We ran DFT-PBEsol on K₄Ag₂AsBi [Amm2, no. 38] (remark: doubtful) and found that its mean electronic relative permittivity is 7.853 and its long-wavelength refractive index (mean over directions) is 2.802. When CeOS [F-43m, no. 216] is calculated with DFT (LDA) (remark: doubtful), the mean electronic relative permittivity is 12.15 and the long-wavelength refractive index (mean over directions) is 3.486. When GaAlN₂ [P3m1, no. 156] is calculated with DFT-r2SCAN, the mean electronic relative permittivity is 4.849, the long-wavelength refractive index (mean over directions) is 2.202 and the birefringence (extraordinary less ordinary index) is 0.032. As measured, Al0.5Ga0.5N (alloy, P63mc) has an electronic permittivity of 4.4 (film, in the basal plane, infrared ellipsometry). We ran DFT-PBEsol on AgAlAs₂P₂ [C2, no. 5] (under 1 GPa pressure) (remark: doubtful) and found that its mean electronic relative permittivity is 15.52 and its long-wavelength refractive index (mean over directions) is 3.939. When Yb₂SO [P4/mmm, no. 123] is calculated with DFT-PBE, the mean electronic relative permittivity is 4.842, the long-wavelength refractive index (mean over directions) is 2.200 and the birefringence (extraordinary less ordinary index) is -0.032. When WZ AlAs (under biaxial strain of +3.6% in the (10-10) plane) is calculated with DFT-PBE (remark: doubtful), the mean electronic relative permittivity is 10.01. When unstrained AlAs (phase not stated) is measured, the electronic permittivity is 8.16 (printed as refractive index squared). We ran revPBE+D3(BJ) on zinc-blende BN (under biaxial strain of -1.6% in the (001) plane) and found that its mean electronic relative permittivity is 4.600. In experiments on unstrained BN (F-43m), the electronic permittivity is 4.5. When rutile (TiO₂) is calculated with DFT (LDA), the mean electronic relative permittivity is 8.049 and the long-wavelength refractive index (mean over directions) is 2.837. Experiment gives TiO2 (P42/mnm) an electronic permittivity of 7 (rutile) and a refractive index of 2.7 (rutile, in air). When CsBiF6 [R-3] is calculated with PBE+D3(BJ), the mean electronic relative permittivity is 2.533, the long-wavelength refractive index (mean over directions) is 1.592 and the birefringence (extraordinary less ordinary index) is 0.005. We ran DFT-PBE on MgCdZnTe₃ [P3m1, no. 156] (under biaxial strain of -0.5% in the (0001) plane) (remark: doubtful) and found that its mean electronic relative permittivity is 7.652 and its long-wavelength refractive index (mean over directions) is 2.766. When NaI [Fm-3m] is calculated with DFT (LDA), the mean electronic relative permittivity is 3.640, the long-wavelength refractive index (mean over directions) is 1.908 and the birefringence (extraordinary less ordinary index) is 0.000. Experiment gives it an electronic permittivity of 3.03 (NaCl type, infrared reflectivity oscillator fit) and a refractive index of 1.8 (at 490 nm). We ran DFT (LDA) on InScN₂ [P-4m2, no. 115] and found that its mean electronic relative permittivity is 6.841. We ran DFT (LDA) on Mg₆CdZnS₈ [Cmmm, no. 65] (remark: doubtful) and found that its mean electronic relative permittivity is 6.544 and its long-wavelength refractive index (mean over directions) is 2.558. When AlBN2 [P-6m2] (at 1 GPa) is calculated with DFT (LDA), the mean electronic relative permittivity is 4.743. When InGa₃Al₂N₆ [P-4m2, no. 115] (under biaxial strain of -1.5% in the (001) plane) is calculated with DFT-r2SCAN, the mean electronic relative permittivity is 5.478. When zinc-blende InP [F-43m, no. 216] is calculated with PBEsol+D3(BJ) (remark: doubtful), the mean electronic relative permittivity is 11.43 and the long-wavelength refractive index (mean over directions) is 3.381. As measured, it has an electronic permittivity of 9.6 (table mostly at 300 K) and a refractive index of 3.41 (at the band-gap energy).